DFT results

| compound | symmetry | experiment | theory | remark | result |
|---|---|---|---|---|---|
| Li2S3Zr | No. 2 | - | DFT (r2SCAN) | - | ΔHf -1.71 eV atom⁻¹ |
| As2Na2TeZn3 | No. 186 | - | DFT-PBE | - | computed direct gap Eg^dir 0.31 eV |
| B4CaLaOs4 | No. 123 | - | r2SCAN+rVV10 | - | magnetization M 0.00 μB/atom |
| Al2BiTe2 | No. 166 | - | r2SCAN+D4 | - | average volume per atom 33.6 Å³/atom |
| CoCu2O4Rh | No. 10 | - | DD-r2SCANH with spin-orbit coupling | - | DD-r²SCANH direct–fundamental gap difference Eg,dir − Eg 0.12 eV |
| PdAs2 | C2/c | - | hybrid DFT (HSE06) | - | computed direct gap Eg^dir 0.91 eV |
| Tl2SiF6 | Fm-3m | - | r2SCAN+rVV10 | - | bulk modulus K 30 GPa |
| AsGa2KSe2 | No. 115 | - | r2SCAN+rVV10 | - | average volume per atom 24.9 Å³/atom |
| defect chalcopyrite Hg2GeSe4 | I-4 | band gap = 1.17 eV (powder, UV-vis diffuse reflectance), density = 7.09 g/cm³ (tetragonal, low-temperature modification, direct experimental density, not X-ray) | hybrid DFT (HSE06) | - | computed direct gap Eg^dir 1.29 eV; D_calc 6.84 g/cm^3; energy relative to competing phases 1 meV/atom |
| BaCl3 | No. 11 | - | DFT (r2SCAN) | - | maximum on-site magnetic moment 0.69 μ_B; magnetisation μ0M 0.09 T; magnitude of the spin polarization at the Fermi level 51 % |
| cubic cesium potassium antimonide | - | band gap = 1.0 eV (cubic, p-type photocathode) | DFT (r2SCAN) | - | computed bandgap 1.60 eV |
| NaBaBN2 | P4/nmm | - | r2SCAN, of the electrons alone, at long wavelengths | - | refraction index 1.937; birefringence δ 0.139 |
| CuLi2P | No. 216 | - | DFT (r2SCAN) | - | D_calc 3.80 g/cm^3; cohesive energy Ec 3.17 eV atom⁻¹ |
| Cu2Sb | P4/nmm | - | DFT (r2SCAN) | - | electrical resistivity at 300 K 9.5 micro-ohm cm |
| Li2SnO3 | C2/m | - | DFT (r2SCAN) | - | average volume per atom 9.9 Å³/atom |
| bismuth bromide | No. 71 | BiBr3 (P21/c): formation enthalpy = -276.1 kJ/mol (298 K) | r2SCAN+D4 | - | ΔHf -0.79 eV atom⁻¹ |
| HMgPt | No. 123 | - | DFT (r2SCAN) | - | r2SCAN electron-phonon resistivity at 300 K in the lowest-resistivity direction 3.42 micro-ohm cm; ratio of the largest to the smallest principal resistivity calculated with r2SCAN 2.92; r2SCAN electron-phonon resistivity at 77 K in the Ziman approximation 1.22 micro-ohm cm; r2SCAN relative temperature coefficient of the electron-phonon resistivity, d(ln ρ)/dT, at 300 K 0.406 % per K; electron transport lifetime τtr at 300 K (Drude model, r2SCAN) 13.8 fs; ħω_p (r²SCAN) 7.63 eV |
| CaCs2F4 | No. 139 | - | r2SCAN+rVV10 | - | ε(0) 7.8 |
| O2ScTl | No. 59 | - | DFT (r2SCAN) | without LO-TO splitting | highest optical phonon frequency at Γ 580 cm-1 |
| Lu5NiPb3 | No. 193 | - | DFT-PBEsol | - | average linear CTE at 300 K from full quasi-harmonic PBEsol calculations 14.3 ×10⁻⁶ K⁻¹; magnitude ratio of negative to positive mode contributions to the CTE at 300 K (PBEsol) 0.0 %; mean linear CTE mismatch vs 21 × 10⁻⁶/K at 300 K (PBEsol) 7.7 ×10⁻⁶ K⁻¹ |
| Li4UO5 | I4/m | - | hybrid DFT (HSE06) | - | computed direct gap Eg^dir 4.20 eV; D_calc 5.80 g/cm^3 |
| LiNaPdSe2 | No. 36 | - | DFT (r2SCAN) | - | clamped-ion dielectric permittivity ε(∞) 7.79; lowest optical phonon frequency at Γ 33 cm-1; max. Gamma-point phonon frequency (incl. LO/TO splitting) 368 cm-1 |
| HoKO6Ti2 | No. 31 | - | DFT (r2SCAN) | without LO-TO splitting | highest optical phonon frequency at Γ 798 cm-1 |
| LuMo4Na5O16 | No. 88 | - | hybrid DFT (HSE06) | - | computed bandgap 5.29 eV |